Within DFT (r2SCAN), B2 PdIn is found to have a formation enthalpy of -0.56 eV atom⁻¹. Measurements on it find a formation enthalpy of -122.8 kJ/mol (powder, 320 K, liquid-tin solution calorimetry).

Within optB88-vdW, ordered GeS$_{1.75}$Se$_{0.25}$ in No. 160 (remark: doubtful: it includes the strain energy of another functional's geometry) is found to have a formation enthalpy of -0.28 eV atom⁻¹.

3R-NbS$_{2}$ was studied in rev-vdW-DF2, where its formation enthalpy equals -1.23 eV atom⁻¹. In the lab, NbS2 (phase not stated) shows a formation enthalpy of -356 kJ/mol, or -1.23 eV/atom (298.15 K).

Within rVV10, Sn3Cd3SeS2Te3 in Cm is found to have a formation enthalpy of -0.40 eV atom⁻¹.

Ag$_{2}$Au$_{7}$Sn$_{2}$Bi in No. 156 was studied in DFT-PBE, where its formation enthalpy equals -0.03 eV atom⁻¹.

In3Ga4AlSe8 in P3m1 was studied in PET-OMat-S+D3(BJ) (machine-learned potential), where its formation enthalpy equals -0.53 eV atom⁻¹.

Ru$_{4}$Rh$_{2}$CoIrAl$_{8}$ in No. 65 was studied in DFT-PBEsol, where its formation enthalpy equals -0.81 eV atom⁻¹.

Cs$_{2}$PbSnICl$_{5}$ in No. 47 was studied in rSCAN (remark: doubtful: it includes the strain energy of another functional's geometry), where its formation enthalpy equals -1.57 eV atom⁻¹.